formula, space group, system, functional, remark, result, experiment
rhombohedral V2Nb5, R-3m, -, LDA, -, density of states within about 0.2 eV of the Fermi energy 1.464 states/eV per atom, -
trigonal NiRuFe8, P3m1, -, GGA-PBEsol, -, atomic volume 10 Å³ per atom, -
trigonal W2Mo2S7Te, P3m1, +1.6% [11-20] uniaxial strain, HSE06+D3, -, unit cell dimension a 3.183 Å; cell length c 25.43 Å; density ρ 6.717 g/cm3; ⟨d_NN⟩ 2.411 Å; shortest center-to-vertex distance in the Mo coordination polyhedron 2.371 Å; longest Mo bond length in the first coordination shell 2.676 Å, -
monoclinic Rh2CaBaO8, C2, -, GGA-PBEsol, -, net magnetic moment μ 0.2 μB per atom, -
tetragonal Ba9Ge4O, I4/m, +0.5% [001] uniaxial strain, HSE, -, atomic volume 36 Å³ per atom, -
rhombohedral ZnSiO3, R3c, -, HSE, -, atomic volume 8 Å³ per atom, ZnSiO3 (C2/c): volume 11.05 Å³/atom (diffraction)
tetragonal Ag2BeGeO4, I-4, -, LDA, doubtful: it includes the strain energy of another functional's geometry, formation energy from the elements -1.5 eV atom⁻¹, -
tetragonal In3AuCa, I4mm, -, MACE-MPA-0 (machine-learned potential), -, formation energy from the elements -0.4 eV atom⁻¹, -